Compound & Symmetry & observed & Theory & Average volume per atom [Å^3/atom] \\
\hline
ordered Zr$_{0.5}$Ti$_{0.5}$S$_2$ & Pc, no. 7 & - & PBE & 18.9 \\
Sn$_2$CdMgO$_6$ & Cm, no. 8 & - & PBE & 13.7 \\
Hg$_2$SnCdTeS$_3$ & I4/mmm, no. 139 & - & PBEsol & 22.8 \\
Al$_3$GaSbAs$_3$ & Amm2, no. 38 & - & r2SCAN & 24.5 \\
In2AlGaO6 & Cm & - & PBEsol & 11.4 \\
Mg2TiGeO6 & R3 & - & rigid-ion Morse (force field) & 10.2 \\
ordered PbSe$_{0.75}$S$_{0.25}$ & Pm-3m, no. 221 & - & r2SCAN & 28.8 \\
Pb$_2$Cs$_2$BrCl$_5$ & I4/mmm, no. 139 & - & PBEsol & 36.1 \\
monoclinic PdBi$_2$ & - & volume = 24.95 Å³/atom (diffraction) & PBE & 26.1 \\
GaIn$_2$AsSb$_2$ & Imm2, no. 44 & - & MACE-MPA-0 (machine-learned potential) & 31.8 \\
AgNO$_2$ & Imm2, no. 44 & volume = 14.10 Å³/atom (diffraction) & r2SCAN+D3(BJ) & 12.9 \\
ReMoS$_4$ & Cm, no. 8 & - & PBE+D3(BJ) & 17.0 \\
Ca$_3$BN$_3$ & P4/mmm, no. 123 & volume = 14.78 Å³/atom (diffraction) & PET-OMat-S (machine-learned potential) & 14.8 \\
PbSi$_9$ & R3m, no. 160 & - & PBE & 22.1 \\
cinnabar-type HgTe & - & HgTe (F-43m): volume = 34.01 Å³/atom (diffraction) & PBE & 33.1 \\
InN & - & volume = 15.39 Å³/atom (diffraction) & PBE & 16.1 \\